1. BaNi3Zn2 in P6/mmm: vdW-DF3-opt1 density of states within about 0.4 eV of the Fermi level 0.499 states/eV per atom
2. zinc aluminate spinel in Fd-3m, hydrogen atom occupying an oxygen lattice site, substituted fraction x = 1/16: mBEEF (remark: doubtful: it includes the strain energy of another functional's geometry) substitution energy 7.76 eV
3. La2AgZn3Ga4 in P-4m2: r2SCAN+SOC density of states within about 0.4 eV of the Fermi level 0.342 states/eV per atom
4. Au2Ag7 in P-62m, (10-10) surface plane, 6.9 Å thick film: GGA-PBEsol (remark: doubtful) density of states within about 0.2 eV of the Fermi level 0.256 states/eV per atom
5. Cu2MnGeSe4 in Pmn21: PBEsol+DMFT largest lasting moment of a d shell in the paramagnet 4.793 μB, largest instantaneous moment of a d shell 4.816 μB
6. ZnAlAsSe in R3m, (11-20) surface plane, 8.0 Å thick film: r²SCAN electron affinity 3.61 eV
7. Eu2IrPt3 in R-3m: mBEEF net magnetic moment 2.31 μB/atom
8. SnCl2 (tin(II) chloride) in C2/m, neutral copper in an interstitial position, supercell size: 27 atoms: PBE0-1/3 (remark: doubtful) calculated widest gap near the Fermi level 2.104 eV, calculated gap between filled and empty levels 2.104 eV; vs expt.: undoped SnCl2 (Pnma): band gap = 3.9 eV
9. Sr3PdSn3Bi2 in P31m, neutral tin on the bismuth site, supercell size: 27 atoms: rSCAN density of states within about 0.4 eV of the Fermi level 0.439 states/eV per atom
10. Ba2SrZn2Ga2 in R-3m, neutral barium on the strontium site, supercell size: 28 atoms: GGA-PBEsol density of states within about 0.4 eV of the Fermi level 0.892 states/eV per atom
11. Ga3NAsSb in Imm2: DFT-LDA density of states within about 0.2 eV of the Fermi level 0.194 states/eV per atom
12. MgLa2MnO6 in R-3, copper atom occupying a magnesium lattice site, substituted fraction x = 1/4: GGA-PBEsol (remark: doubtful) substitution energy 4.87 eV
13. HfPdIn2 in P4/mmm, germanium atom occupying an indium lattice site, substituted fraction x = 1/16: r²SCAN lattice constant a 3.186 Å, lattice constant c 7.572 Å, mean distance from the doped site to its 13 nearest neighbours 3.011 Å, change in volume per atom -0.851 %
14. Cr in Im-3m: r²SCAN volume 11.3 Å³/atom; vs expt.: volume = 11.99 Å³/atom (diffraction)
15. ordered In0.875Al0.125P0.5As0.5 in Cmm2, neutral phosphorus on the arsenic site (next to 4 In), vs. pure elements, 32 atoms/cell: AM05 (remark: doubtful: it includes the strain energy of another functional's geometry) formation energy -0.01 eV
16. SrIr4In6 in I-42m, (001) surface plane, 5.0 Å thick film: r²SCAN surface energy 1.40 J/m2
17. SrAgBi in F-43m, (110) surface plane, 5.0 Å thick film: HSE (remark: doubtful: it includes the strain energy of another functional's geometry) surface energy 0.54 J/m2
18. FeBi2SnO6 in P21/c, (010) surface plane, 9.0 Å thick film: r²SCAN ionization energy 4.47 eV
19. Ni3CuAl4 in Im-3m: r2SCAN+rVV10 density of states within about 0.4 eV of the Fermi level 0.334 states/eV per atom
20. BaSbAs in P21/m, strontium atom occupying a barium lattice site, substituted fraction x = 1/8: r²SCAN substitution energy 0.29 eV
21. In4Al3As6Sb in Cm, neutral arsenic-site vacancy (site 3 of 6), vs. pure elements, 42 atoms/cell: HSE (remark: doubtful: it includes the strain energy of another functional's geometry) formation energy 2.95 eV
22. Sr2CrN3 in P-1, lanthanum atom occupying a strontium lattice site (site 1 of 2), substituted fraction x = 1/12: HSE (remark: doubtful) calculated widest gap near the Fermi level 1.462 eV
23. Ti2TaW2Mo4 in C2/m: GGA-PBEsol volume 15.6 Å³/atom
24. CrF5 (chromium pentafluoride) in C2/c, chlorine atom occupying a fluorine lattice site (site 2 of 3), substituted fraction x = 1/30: DFT-LDA (remark: doubtful: it includes the strain energy of another functional's geometry) substitution energy 1.96 eV
25. BaNiSe2O8 in R-3, neutral native oxygen interstitial, vs. pure elements, 36 atoms/cell: r²SCAN formation energy 2.42 eV
26. Nb6CN2 in P312: r2SCAN+rVV10 density of states within about 0.4 eV of the Fermi level 0.340 states/eV per atom
27. GdCr2Si2 in I4/mmm, (100) surface plane, 5.7 Å thick film: GGA-PBEsol (remark: doubtful: the cells may be in different spin or electronic states, so their differences needn't come from the stated change) surface energy 2.11 J/m2
28. Co2PtNi8 in C2/m, (100) surface plane, 12.3 Å thick film: HSE (remark: doubtful: the cells may be in different spin or electronic states, so their differences needn't come from the stated change) density of states within about 0.2 eV of the Fermi level 0.208 states/eV per atom, spin polarisation near the Fermi level 12.44 %, largest spin moment on one atom 2.385 μB
29. HfGeN2O in Cm, Si substituting for N (next to 2 Ge and 1 Hf), 1 in 14: r²SCAN calculated widest gap near the Fermi level 1.451 eV, calculated gap between filled and empty levels 1.451 eV
30. Pb2MgGeS4 in Pmm2: r²SCAN volume 22.9 Å³/atom
31. Z phase (NbCrN), (110) surface plane, 4.2 Å thick film: HSE density of states within about 0.2 eV of the Fermi level 0.367 states/eV per atom
32. LiTl in Pm-3m, (110) surface plane, 7.2 Å thick film: r2SCAN+SOC surface energy 0.50 J/m2